Computed values

In3AlSb2As2 (space group C2) by DFT-PBEsol => volume per atom 29.8 Å3/atom
Zr2Ti4NbN7 (space group R-3m), +0.5% (0001) biaxial strain by PET-OMAD-S (machine-learned potential) => volume per atom 10.2 Å3/atom
La2MnFeO6 (space group P4/mmm) by DFT-PBE => volume per atom 11.7 Å3/atom
CsCoZn3F9 (space group P-6c2) by PBE+U => volume per atom 19.5 Å3/atom
Ti8C5 (space group R-3m), +3% (0001) biaxial strain by DFT-PBEsol => volume per atom 12.6 Å3/atom
LaScAl2O6 (space group P-3m1) by SevenNet-0 (machine-learned potential) => volume per atom 12.0 Å3/atom
Y2InAl2N5 (space group R3m) by DFT-r2SCAN => volume per atom 11.7 Å3/atom
LiNa5S6 (space group Amm2) by DFT (LDA) => volume per atom 19.9 Å3/atom
TiVCN (space group R3m) by PET-OMat-S (machine-learned potential) => volume per atom 9.4 Å3/atom
InGa6AlN8 (space group Cm) by PET-OMAD-S (machine-learned potential) => volume per atom 11.8 Å3/atom
L21 MnNi2Si by DFT-PBEsol => volume per atom 11.1 Å3/atom
Pb2ZrRuO6 (space group P4mm), at p = 7.5 GPa by DFT-PBEsol => volume per atom 12.7 Å3/atom
Ga2AsSb (space group Pmm2) by MACE-MPA-0 (machine-learned potential) => volume per atom 26.7 Å3/atom
TaNb5Mo6Al4 (space group C2) by SevenNet-l3i5 (machine-learned potential) => volume per atom 16.5 Å3/atom
TiTaO4 (space group Cmmm), -1% uniaxial strain along [010] by DFT-PBE => volume per atom 11.4 Å3/atom
MgGeN2 (space group P3m1), -1.5% uniaxial deformation along [0001] by MACE-MPA-0 (machine-learned potential) => volume per atom 12.4 Å3/atom
Si4CGe3 (space group Pm), +3.6% uniaxial deformation along [001] by DFT-PBE => volume per atom 19.4 Å3/atom
B6N5As (space group R32) by GFN1-xTB (tight binding) => volume per atom 9.5 Å3/atom
beta-tridymite SiO2 (space group P63/mmc), -2% uniaxial strain along [1-100] by MACE-MPA-0 (machine-learned potential) => volume per atom 17.2 Å3/atom; vs expt.: unstrained SiO2 (P63/mmc): volume 15.23 Å³/atom (diffraction)
TaNiAl2 (space group I-4m2), +3% uniaxial deformation along [110] by EAM (force field) (remark: doubtful: it relaxed to a cell whose proportions differ from the given one's by over 8%) => volume per atom 15.3 Å3/atom
Ta2ZnGe (space group Pmmm) by DFT-PBE => volume per atom 16.5 Å3/atom
MgS2 (space group P63/mmc) by DFT-r2SCAN => volume per atom 20.5 Å3/atom
Ag4InBi (space group P-6m2), at 8 GPa by AM05 => volume per atom 18.7 Å3/atom
minrecordite CaZnC2O6 by LDA+U => volume per atom 10.2 Å3/atom
Ba3ZrTi2O9 (space group Pmm2) by MACE-MPA-0 (machine-learned potential) => volume per atom 14.2 Å3/atom
Sn3Sb2Te6 (space group C2/m), +1% (010) biaxial strain by DFT-PBEsol => volume per atom 32.2 Å3/atom
wurtzite GaAs (space group P63mc), at p = 0.5 GPa by bond-order (force field) => volume per atom 22.6 Å3/atom; vs expt.: GaAs (F-43m) at ambient pressure: volume 22.59 Å³/atom (diffraction)
Cd4Hg2SeS5 (space group P3m1), +1.5% biaxial strain in the (11-20) plane by Stillinger-Weber (force field) => volume per atom 25.9 Å3/atom
TaNbTe8 (space group P422) by DFT-PBE => volume per atom 31.1 Å3/atom
Sn2STe (space group P4/mmm) by SevenNet-l3i5 (machine-learned potential) => volume per atom 28.8 Å3/atom
hexagonal GeSb2Te4 by DFT-PBEsol => volume per atom 29.5 Å3/atom
LaPd2Ge3 (space group P6/mmm) by DFT-PBEsol => volume per atom 18.5 Å3/atom